Computed values

GaAlO3 (R32) | hybrid DFT (HSE06) | volume: 9 Å³ per atom
CuBe2 (Fd-3m) | DFT (r2SCAN) | volume: 9 Å³ per atom
Na4In2H (Cmmm) | r2SCAN+rVV10 | volume: 23 Å³ per atom
Na2PtIn (F-43m) | DFT (PBE) | volume: 20 Å³ per atom
BaAl2O4 (R3) | DFT (r2SCAN) | volume: 16 Å³ per atom [expt.: BaAl2O4 (P6322): volume 14.88 Å³/atom (diffraction)]
TcAsS (P-1) | DFT (r2SCAN) | volume: 19 Å³ per atom
PbCl2-type CaCl2 | r2SCAN+rVV10 | volume: 23 Å³ per atom [expt.: CaCl2 (Pnnm): volume 28.09 Å³/atom (diffraction)]
ThIn (Cmcm) | DFT (r2SCAN) | volume: 30 Å³ per atom [expt.: ThIn (Pbcm): volume 29.22 Å³/atom (diffraction)]
Tb2TcAl (Fm-3m) | r2SCAN+rVV10 | volume: 22 Å³ per atom
Ba2Sb (I4/mmm) | DFT (r2SCAN) | volume: 44 Å³ per atom
SrRhGeH (P4/nmm) | DFT (r2SCAN) | volume: 18 Å³ per atom
BaPt2P2 (P4/mmm) | DFT (r2SCAN) | volume: 21 Å³ per atom
YNi2ScO6 (R3) | DFT (r2SCAN) | volume: 10 Å³ per atom
hexagonal K3Sb | r2SCAN+rVV10 | volume: 42 Å³ per atom [expt.: volume 42.02 Å³/atom (diffraction)]
LaSn2 (Cmmm) | DFT (PBEsol) | volume: 28 Å³ per atom
MgIn2Te4 (Pmn2_1) | r2SCAN+rVV10 | volume: 35 Å³ per atom
Pb3TiO6 (P4bm) | DFT (PBEsol) | volume: 15 Å³ per atom
In2S3 (Ia-3) | r2SCAN+rVV10 | volume: 23 Å³ per atom [expt.: In2S3 (R-3c): volume 21.83 Å³/atom (diffraction)]
KBiCo2O6 (P312) | r2SCAN+rVV10 | volume: 15 Å³ per atom
Li3AlF6 (C2/m) | DFT (r2SCAN) | volume: 10 Å³ per atom
CoF3 (C2/c) | r2SCAN+U | volume: 12 Å³ per atom [expt.: CoF3 (R-3c): volume 12.09 Å³/atom (diffraction)]
HfTiCl4 (Pmmn) | r2SCAN+D4 | volume: 20 Å³ per atom
LiCrSe2 (P-3m1) | DFT (r2SCAN) | volume: 18 Å³ per atom
Lu4SeS4 (I4/m) | DFT (r2SCAN) | volume: 22 Å³ per atom
YIn2 (Imma) | DFT (r2SCAN) | volume: 26 Å³ per atom
Ca3Mg2Au2P4 (P-3m1) | r2SCAN+rVV10 | volume: 21 Å³ per atom
SrTiGeO5 (P2_1/c) | DFT (r2SCAN) | volume: 13 Å³ per atom [expt.: volume 12.75 Å³/atom (diffraction)]
BaMgSn2 (Cmcm) | DFT (r2SCAN) | volume: 32 Å³ per atom
Ca2CrN3 (P-1) | r2SCAN+rVV10 | volume: 13 Å³ per atom [expt.: volume 13.78 Å³/atom (173 K, diffraction)]
HfTiS4 (P-3m1) | r2SCAN+D4 | volume: 21 Å³ per atom
La2Zn2I (R-3m) | DFT (r2SCAN) | volume: 29 Å³ per atom
CaNb2O4 (Pbcm) | DFT (r2SCAN) | volume: 13 Å³ per atom [expt.: volume 12.55 Å³/atom (diffraction)]